First-principles data

1. B3 aluminum antimonide: PET-OMAD-S (machine-learned potential) volume 29 Å³ per atom [experiment: volume 28.86 Å³/atom (diffraction)]
2. B2SiV5 T2 phase, uniaxial strain ∥ [110]: +2%: r2SCAN volume 11 Å³ per atom [experiment: unstrained B2SiV5 (I4/mcm): volume 11.38 Å³/atom (diffraction)]
3. Au2P2Pb (Cmcm), biaxial ε∥ = -0.75%, (001) plane: PET-OMAD-S (machine-learned potential) volume 20 Å³ per atom [experiment: unstrained Au2P2Pb (Cmcm): volume 20.64 Å³/atom (diffraction)]
4. AsIW (P-6m2), at a pressure of 1 GPa: PBE+D3(BJ) volume 20 Å³ per atom
5. InN3Sc2 (C2/m): PBE volume 12 Å³ per atom
6. Lu2O6ScY (R32), at a pressure of 3 GPa: MACE-MPA-0 (machine-learned potential) volume 13 Å³ per atom
7. Ag3Au3Bi2 (Pm), at 1.5 GPa: LDA volume 19 Å³ per atom
8. ordered YSc0.5In0.5N2 (Cm), uniaxial strain ∥ [100]: -1.5%: PET-OMAD-S (machine-learned potential) volume 13 Å³ per atom
9. α-silicon nitride (P31c): GFN1-xTB (tight binding) volume 11 Å³ per atom [experiment: volume 10.49 Å³/atom (diffraction)]
10. Ag5CuSn2 (Pmm2), biaxial ε∥ = -1%, (100) plane: PBE volume 19 Å³ per atom
11. Cd3Sb4Sc2 (P-43m), at a pressure of 1 GPa: LDA volume 30 Å³ per atom
12. delta-titanium mononitride, biaxial ε∥ = -2%, (001) plane: RPBE volume 10 Å³ per atom [experiment: unstrained TiN (Fm-3m): volume 9.51 Å³/atom (diffraction)]
13. ordered Cd0.75Zn0.25Se (P-43m): Stillinger-Weber (force field) volume 26 Å³ per atom
14. AlInSe3 (C2/m), uniaxial strain ∥ [100]: +1.5%: PBEsol volume 24 Å³ per atom
15. wurtzite aluminum nitride (P6_3mc), biaxial ε∥ = -1%, (0001) plane: MEAM (force field) volume 10 Å³ per atom [experiment: unstrained AlN (P63mc): volume 10.43 Å³/atom (diffraction)]
16. vacancy-ordered double perovskite cesium hexachlorotellurate, biaxial ε∥ = -2%, (001) plane: PBEsol volume 31 Å³ per atom [experiment: unstrained Cs2TeCl6 (Fm-3m): volume 31.65 Å³/atom (diffraction)]
17. tetragonal BaTiO3 (P4mm): r²SCAN+rVV10 volume 13 Å³ per atom [experiment: volume 12.81 Å³/atom (298 K, diffraction)]
18. NSc3Te3 (P-62m): PBEsol volume 24 Å³ per atom
19. IrPtW2 (Pmm2), biaxial ε∥ = -0.75%, (100) plane: PET-MAD-S 1.6 (machine-learned potential) volume 15 Å³ per atom
20. CCoMnS (Pmn2_1): MACE-MPA-0 (machine-learned potential) (remark: doubtful: it relaxed to a cell whose proportions differ from the given one's by over 8%) volume 11 Å³ per atom
21. InS (indium monosulfide) (I4/mcm), uniaxial strain ∥ [110]: +1.5%: r2SCAN volume 26 Å³ per atom [experiment: unstrained InS (Pnnm): volume 23.29 Å³/atom (diffraction)]
22. LuO8ScTa2 (P2): rSCAN volume 12 Å³ per atom
23. Co4Fe2MnNi5 (Pmm2), biaxial ε∥ = +1.6%, (001) plane: MACE-MPA-0 (machine-learned potential) volume 11 Å³ per atom
24. Ag2Li2Ta3NbO12 (R3): PBEsol volume 11 Å³ per atom